First-principles data

Task: estimate the DFT (r2SCAN) result for colquiriite-type LiCaCoF6.
Answer: volume per atom 11.7 A^3/atom

Q: What does r²SCAN+rVV10 give for monoclinic Na4CuAuBi2 intermetallic (C2/m)?
A: The calculated energy band gap is 0.57 eV.

Task: estimate the DFT (r2SCAN) result for orthorhombic Sc7ZrTi intermetallic (Ama2) (remark: the magnetic order is undecided).
Answer: total magnetic moment per atom 0.30 μB per atom

Q: What does r²SCAN+U give for monoclinic Cr1 Ni1 O5 P1 (C2/c) (remark: the magnetic order is undecided)?
A: The largest local moment is 2.45 μB, the magnetisation μ_0M is 0.14 T and the ferromagnetic stabilization energy relative to the lowest competing magnetic order is -17 meV per magnetic atom.

Q: What does DFT (r2SCAN) give for CoV2Se4 (C2/m)?
A: The calculated direct gap E_g^dir is 0.12 eV.

Task: estimate the DFT-PBE result for Cr5CoB4 (P4/m).
Answer: shear modulus 192 GPa and Young's modulus (Y) 473 GPa

Q: What does DFT (r2SCAN) give for tetragonal NdZr2Mn6Si6 (neodymium zirconium manganese silicide) (I4/mmm) (remark: 4f moments left out; the magnetic order is undecided)?
A: The largest local moment is 2.30 μB, the magnetisation μ_0M is 0.22 T, the absolute DOS spin polarization at E_F is 0.0 % and the ferromagnetic stabilization energy relative to the lowest competing magnetic order is -5 meV per magnetic atom.

Task: estimate the hybrid DFT (HSE06) result for monoclinic Hg2 P2 S1 Se5 (Cc).
Answer: calculated energy band gap 2.00 eV

Q: What does hybrid DFT (HSE06) give for orthorhombic La1 Sb3 Se6 (Pmc2_1)?
A: The calculated direct gap E_g^dir is 1.36 eV.

Task: estimate the DFT (r2SCAN) result for LaYCl6 (P21/m).
Answer: volume per atom 25.4 A^3/atom

Task: estimate the hybrid DFT (HSE06) result for cubic Cr1 Cs1 O6 Sr1 U1 (F-43m).
Answer: largest local moment 2.50 μB, magnetisation μ_0M 0.00 T and ferromagnetic stabilization energy relative to the lowest competing magnetic order -4 meV per magnetic atom

Q: What does r²SCAN+rVV10 give for hexagonal antimony (P6_3mc)?
A: The density ρ is 6.04 g/cm^3, the cohesive energy (E_coh) is 2.75 eV atom⁻¹ and the D(E_F) is 0.164 per eV per atom.
In experiments on Sb (R-3m), the cohesive energy is 2.7 eV per atom (0 K). In experiments on Sb (grey, R-3m), the density is 6.69 g/cm³.

Task: estimate the DFT (r2SCAN) result for RuB2P6 (P1).
Answer: volume per atom 13.8 A^3/atom

Task: estimate the hybrid DFT (HSE06) result for monoclinic Sn2Mo3O8 (tin molybdenum oxide) (Cm).
Answer: calculated direct gap E_g^dir 2.21 eV

Task: estimate the DFT-PBE result for monoclinic Li2SnSe3 (lithium tin selenide) (Cc).
Answer: volume per atom 26.4 A^3/atom
As measured, Li2SnSe3 (Cc) has a volume of 25.08 Å³/atom (173 K, diffraction).

Task: estimate the DFT (r2SCAN) result for rhombohedral CePt5Pb intermetallic (R-3).
Answer: formation enthalpy -0.66 eV atom⁻¹

Task: estimate the DFT (r2SCAN) result for hexagonal LuRh2B (lutetium rhodium boride) (P6_222).
Answer: density ρ 10.86 g/cm^3, energy relative to competing phases 82 meV atom⁻¹, cohesive energy (E_coh) 6.10 eV atom⁻¹ and D(E_F) 0.51 per eV per atom

Q: What does DFT-PBE give for LaPd2Ga (Cmcm)?
A: The calculated energy band gap is 0.00 eV.

Q: What does DFT (LDA) give for tetragonal KNi2Te2 (potassium nickel telluride) (I4/mmm)?
A: The density ρ is 6.26 g/cm^3 and the D(E_F) is 0.82 per eV per atom.

Q: What does DFT-PBE give for monoclinic Be2Ti2O5 (beryllium titanium oxide) (C2/m)?
A: The volume per atom is 9.1 A^3/atom.

Q: What does rev-vdW-DF2 give for cubic As1 Br1 Cl4 (P-43m)?
A: The total magnetic moment per atom is 0.00 μB per atom.

Q: What does r²SCAN+rVV10 give for monoclinic H4 O9 Sr3 Tc2 (C2)?
A: The total magnetic moment per atom is 0.00 μB per atom.

Task: estimate the DFT (r2SCAN) result for orthorhombic Ca3Pt3CuAs4 (calcium platinum copper arsenide) (Pmmm).
Answer: density ρ 8.21 g/cm^3, energy relative to competing phases 53 meV atom⁻¹, cohesive energy (E_coh) 4.46 eV atom⁻¹ and D(E_F) 0.23 per eV per atom

Q: What does r²SCAN+rVV10 give for RbTiO2F (P4/mmm)?
A: The formation enthalpy is -3.06 eV atom⁻¹.